Calculated properties

Calculations on cubic titanium pyrophosphate (Pa-3) with PBEsol yield an a-axis lattice constant of 8.163 Å. Measurements on it find a = 7.8 Å (K6_1).
With PBEsol, we obtain for a Sn_Al center in ScGaAlN3 (I4mm) (doped at 1 in 5, biaxially strained by -2% in the (001) plane) an a-axis lattice constant of 2.987 Å, a unit cell dimension c of 13.30 Å, an average bond length at the dopant site (6 nearest neighbors) of 2.185 Å and an atomic volume change ΔΩ/Ω0 of 3.546 %.
With PBEsol, we obtain for Au substituting for Cu in NiCuAl2 (P4/mmm) (25% Au) an a-axis lattice constant of 2.903 Å, a unit cell dimension c of 6.008 Å, an average bond length at the dopant site (8 nearest neighbors) of 2.648 Å and an atomic volume change ΔΩ/Ω0 of 3.152 %.
Calculations on PtSeTe (P-3m1) with PBEsol yield an a-axis lattice constant of 3.914 Å, a unit cell dimension c of 9.868 Å, a D_calc of 10.19 g/cm³, a mean NN distance of 2.610 Å and a smallest interatomic separation of 2.556 Å.
Calculations on Pt2Al3 (P-3m1) with PBEsol yield an a-axis lattice constant of 4.203 Å and a unit cell dimension c of 5.187 Å. In the lab, it shows a = 4.209 Å (hexagonal).
Calculations on Zr substituting for Sc in YScInN3 (P3m1) (1 in 4) with PBEsol yield an a-axis lattice constant of 3.314 Å, a unit cell dimension c of 8.009 Å, an average bond length at the dopant site (6 nearest neighbors) of 2.265 Å and an atomic volume change ΔΩ/Ω0 of 0.229 %.
Calculations on a La_Y center in MgY2Ge2 (P4/mbm) (sublattice concentration 1/12) with PBE yield an a-axis lattice constant of 7.309 Å, a unit cell dimension c of 4.273 Å, an average bond length at the dopant site (15 nearest neighbors) of 3.430 Å and an atomic volume change ΔΩ/Ω0 of 1.390 %.
Calculations on a C_N center (site 4 of 6) in InAlN2 (Cm) (sublattice concentration 1/18) with PBEsol yield an a-axis lattice constant of 12.24 Å, a b of 3.323 Å, a unit cell dimension c of 7.889 Å, an average bond length at the dopant site (4 nearest neighbors) of 2.056 Å and an atomic volume change ΔΩ/Ω0 of 0.767 %.
Calculations on cubic rubidium hexabromostannate with PBEsol yield an a-axis lattice constant of 10.63 Å, a D_calc of 4.256 g/cm³, a mean NN distance of 2.870 Å and an average distance from Br to the nearest atom of 2.617 Å. Experimentally, Rb2SnBr6 (Fm-3m) has a = 10.6 Å (J1_1 (K2PtCl6 type), diffraction).
With PBEsol, we obtain for an Al_Co center in Co2NiSi6 (P-3m1) (12.5% Al substitution) an a-axis lattice constant of 3.798 Å, a unit cell dimension c of 9.326 Å, an average bond length at the dopant site (8 nearest neighbors) of 2.478 Å and an atomic volume change ΔΩ/Ω0 of 2.788 %.
Calculations on a Zn_Pt center in PtPdSi2 (Pmc2_1) (12.5% Zn substitution) with r2SCAN yield an a-axis lattice constant of 3.537 Å, a b of 6.049 Å, a unit cell dimension c of 5.592 Å, an average bond length at the dopant site (10 nearest neighbors) of 2.664 Å and an atomic volume change ΔΩ/Ω0 of 0.013 %.
With r2SCAN, we obtain for a Nb_Hf center (site 1 of 2) in Ni3Ti-type HfPt3 (sublattice concentration 1/8) an a-axis lattice constant of 5.652 Å, a unit cell dimension c of 9.279 Å, an average bond length at the dopant site (12 nearest neighbors) of 2.816 Å and an atomic volume change ΔΩ/Ω0 of -0.272 %.
Calculations on an Ag_Hg center (next to 3 Se and 1 Te) in MgHg2SeTe2 (P3m1) (12.5% Ag substitution) with r2SCAN yield an a-axis lattice constant of 4.502 Å, a unit cell dimension c of 11.04 Å, an average bond length at the dopant site (4 nearest neighbors) of 2.694 Å and an atomic volume change ΔΩ/Ω0 of -1.443 %.
Calculations on Bi substituting for Mg in KMgAs (Pmmn) (under -3% of biaxial strain in the (100) plane (on the ordered crystal's own axes), 1 in 8) with PBE yield an a-axis lattice constant of 4.440 Å, a b of 4.777 Å, a unit cell dimension c of 7.632 Å, an average bond length at the dopant site (4 nearest neighbors) of 2.951 Å and an atomic volume change ΔΩ/Ω0 of 3.263 %.
With PBE, we obtain for a F_O center (next to 1 Ge and 2 Ti) in HfTi2GeO8 (P2/m) (sublattice concentration 1/16) an a-axis lattice constant of 4.692 Å, a b of 3.039 Å, a unit cell dimension c of 9.388 Å, an average bond length at the dopant site (3 nearest neighbors) of 2.138 Å and an atomic volume change ΔΩ/Ω0 of 1.664 %.
With PBEsol, we obtain for MoCrC2 (P6_3/mmc) an a-axis lattice constant of 2.795 Å and a unit cell dimension c of 10.87 Å.
With PBEsol, we obtain for CsCl-type BeCo an a-axis lattice constant of 2.566 Å, a D_calc of 6.680 g/cm³, a mean NN distance of 2.222 Å and a smallest interatomic separation of 2.222 Å. Measurements on it find a = 2.611 Å (CsCl type (B2)) and a density of 6.307 g/cm³ (X-ray density).
Calculations on a N_O center (site 2 of 4) in Ca2GeO4 (calcium orthogermanate) (P2_1/c) (sublattice concentration 1/16) with PBEsol yield an a-axis lattice constant of 5.890 Å, a b of 8.321 Å, a unit cell dimension c of 9.178 Å, an average distance from the dopant atom to the nearest neighboring atom of 1.822 Å and an atomic volume change ΔΩ/Ω0 of 0.822 %.
With r2SCAN, we obtain for Ga substituting for Mg (site 2 of 2) in MgZnO2 (C2/m) (1 in 6) an a-axis lattice constant of 15.69 Å, a b of 3.021 Å, a unit cell dimension c of 5.235 Å, an average bond length at the dopant site (6 nearest neighbors) of 2.086 Å and an atomic volume change ΔΩ/Ω0 of 2.501 %.
Calculations on RhCu2Al2 (R3m) with r2SCAN yield an a-axis lattice constant of 2.749 Å and a unit cell dimension c of 30.61 Å.
Calculations on Ga substituting for Rh in B2 RhAl (Pm-3m) (1 in 16) with PBE yield an a-axis lattice constant of 3.013 Å, an average bond length at the dopant site (8 nearest neighbors) of 2.658 Å and an atomic volume change ΔΩ/Ω0 of 1.082 %.
With r²SCAN+D3(BJ), we obtain for P substituting for Se (site 2 of 2) in AlSe (P-6m2) (1 in 16) an a-axis lattice constant of 3.755 Å, a unit cell dimension c of 16.10 Å, an average bond length at the dopant site (3 nearest neighbors) of 2.312 Å and an atomic volume change ΔΩ/Ω0 of -1.153 %.
With PBE, we obtain for a P_O center (next to 1 Nb and 1 Ta) in TaNbO5 (P2_1/m) (sublattice concentration 1/20) an a-axis lattice constant of 3.944 Å, a b of 3.836 Å, a unit cell dimension c of 13.66 Å, an average bond length at the dopant site (2 nearest neighbors) of 2.370 Å and an atomic volume change ΔΩ/Ω0 of 3.797 %.
With PBEsol, we obtain for ZrGeO4 (zirconium germanate) (C2/m) an a-axis lattice constant of 12.10 Å, a b of 3.862 Å, a unit cell dimension c of 7.154 Å, a D_calc of 4.870 g/cm³, a mean NN distance of 1.843 Å and a conventional unit cell angle β of 111.7 deg.
With PBEsol, we obtain for a Sb_Ge center (2-fold site) in SnSi3C2Ge2 (Pmm2) (at a (001) biaxial strain of +3% (ordered structure's axes), site fraction 1/8) an a-axis lattice constant of 3.222 Å, a b of 8.071 Å, a unit cell dimension c of 5.368 Å, an average bond length at the dopant site (2 nearest neighbors) of 2.614 Å and an atomic volume change ΔΩ/Ω0 of 1.490 %.
Calculations on YCl3 (yttrium chloride) (C2/m) with r²SCAN+D3(BJ) yield an a-axis lattice constant of 6.853 Å, a b of 11.82 Å, a unit cell dimension c of 6.335 Å, a D_calc of 2.707 g/cm³, a mean NN distance of 2.640 Å and a conventional unit cell angle β of 111.0 deg. Measurements on it find a = 6.92, b = 11.94, c = 6.44 Å (diffraction, on the paper's own axes) and a density of 2.67 g/cm³.
With PBEsol, we obtain for PbSnS2 (R-3m) an a-axis lattice constant of 4.103 Å and a unit cell dimension c of 20.20 Å.
With PBE, we obtain for a Sc_Sr center in SrCeO3 (strontium cerate) (P3m1) (sublattice concentration 1/6) an a-axis lattice constant of 3.845 Å, a unit cell dimension c of 5.988 Å, an average bond length at the dopant site (7 nearest neighbors) of 2.296 Å and an atomic volume change ΔΩ/Ω0 of -2.194 %.
With PBE, we obtain for Zr3Ti2VC6 (C2/m) an a-axis lattice constant of 5.518 Å, a b of 9.561 Å, a unit cell dimension c of 5.496 Å, a D_calc of 5.986 g/cm³, a mean NN distance of 2.210 Å and a conventional unit cell angle β of 109.6 deg.
Calculations on TaW3Si3Ge (Pmm2) with PBEsol yield an a-axis lattice constant of 2.732 Å, a b of 4.843 Å, a unit cell dimension c of 9.053 Å, a D_calc of 12.33 g/cm³, a mean NN distance of 2.607 Å and a Ta–neighbour distance averaged over the 12 closest atoms of 2.801 Å.
With PBE, we obtain for a Cu_Co center (next to 4 Co, 4 Fe and 4 Ni) in PtFeCo3Ni3 (P4mm) (8.33% Cu-doped, under -1.5% (001) epitaxial strain) an a-axis lattice constant of 3.540 Å, a unit cell dimension c of 7.378 Å, an average bond length at the dopant site (12 nearest neighbors) of 2.531 Å and an atomic volume change ΔΩ/Ω0 of 0.198 %.
With PBEsol, we obtain for In2PAs (P-4m2) an a-axis lattice constant of 4.234 Å and a unit cell dimension c of 5.973 Å.